At the MGGAC level, Sc3NiCu2 [P4/mmm] shows a calculated band-gap energy of 0.0 eV.
According to HSE, WAl2 [Cmcm, No. 63] (under an applied pressure of 3 GPa) has a calculated band-gap energy of 0.0 eV.
At the HSE level, Ti5Cu3 [P-4m2, No. 115] shows a calculated band-gap energy of 0.0 eV.
At the SCAN level, RbTaSe2 [P-6m2, No. 187] shows a calculated band-gap energy of 0.7 eV.
At the DD-PBE0 level, spinel CdAl2O4 [Fd-3m] (+4.5% shear strain between [110] and [001]) shows a calculated band-gap energy of 5.4 eV.
According to r²SCAN, MoSnSSe3 [P3m1, No. 156] (under an applied pressure of 1.5 GPa) has a calculated band-gap energy of 0.0 eV.
At the r2SCAN+D3(BJ) level, A15 V3Ir [Pm-3n, No. 223] ((111) plane strained biaxially by +2.4%) shows a calculated band-gap energy of 0.0 eV. When unstrained V3Ir (A15, Pm-3n) is measured, the band gap is 0 eV (a metal, no gap).
According to GGA-PBEsol, IrCu8 [I4/mmm, No. 139] (under uniaxial strain of +0.75% in the [110] direction) has a calculated band-gap energy of 0.0 eV.
At the HSE level, half-Heusler HfPtGe (ε_biax = +2.4% in the (111) plane, all other strains zero) shows a calculated band-gap energy of 1.3 eV.
At the HISS+SOC level, La5ScRh2Zn4 [I4mm] shows a calculated band-gap energy of 0.0 eV.
At the HSE level, RbK2ScCl6 [R-3] (+1.5% uniaxial strain along [11-20]) shows a calculated band-gap energy of 5.8 eV.
According to DD-r2SCANH, InAl3N4 [R3m, No. 160] ((0001) plane strained biaxially by +1.2%) has a calculated band-gap energy of 3.1 eV.
At the PBEsol+DMFT level, Lu2Pd2PBiO2 [P4mm, No. 99] (at the lattice parameters of La2Pd2PBiO2) shows a calculated band-gap energy of 0.0 eV.
At the mTASK level, PbClBr [P3m1, No. 156] shows a calculated band-gap energy of 4.6 eV.
At the HSE12s level, ScZnAlO4 [R3m, No. 160] shows a calculated band-gap energy of 5.5 eV.
According to GW (G0W0 from HSE06), RbSc2Cl7 [Cmmm, No. 65] (ε_biax = +3% in the (001) plane, all other strains zero) has a calculated band-gap energy of 5.5 eV.
According to HSE, NaAlI4 [I-4, No. 82] (at the lattice parameters of CuAlI4) has a calculated band-gap energy of 4.8 eV.
At the HSE06+D3 level, SeICl [P1, No. 1] shows a calculated band-gap energy of 2.1 eV.
According to HSE, ZrTa7 [P4/mmm] has a calculated band-gap energy of 0.0 eV.
At the HSE level, r-BN [R3m, No. 160] (under an applied pressure of 4.5 GPa) shows a calculated band-gap energy of 5.2 eV. In the lab, BN (3-layer polytype, R3m) at ambient pressure shows an optical gap of 5.95 eV (8 K, micro-photoluminescence).
According to r²SCAN, SrBiAsO6 [P312, No. 149] ((0001) plane strained biaxially by -1.2%) has a calculated band-gap energy of 2.4 eV.
At the r2SCAN+D4 level, KGaSSe [R3m, No. 160] (at the lattice parameters of TlGaSSe) shows a calculated band-gap energy of 0.0 eV.
At the PBEsol+SOC level, CaF2-type FeSi2 shows a calculated band-gap energy of 0.0 eV. When FeSi2 (β, Cmce) is measured, the band gap is 0.85 eV (direct, approximate).
At the HSEsol level, CoRh3Sn8 [P422] shows a calculated band-gap energy of 0.0 eV.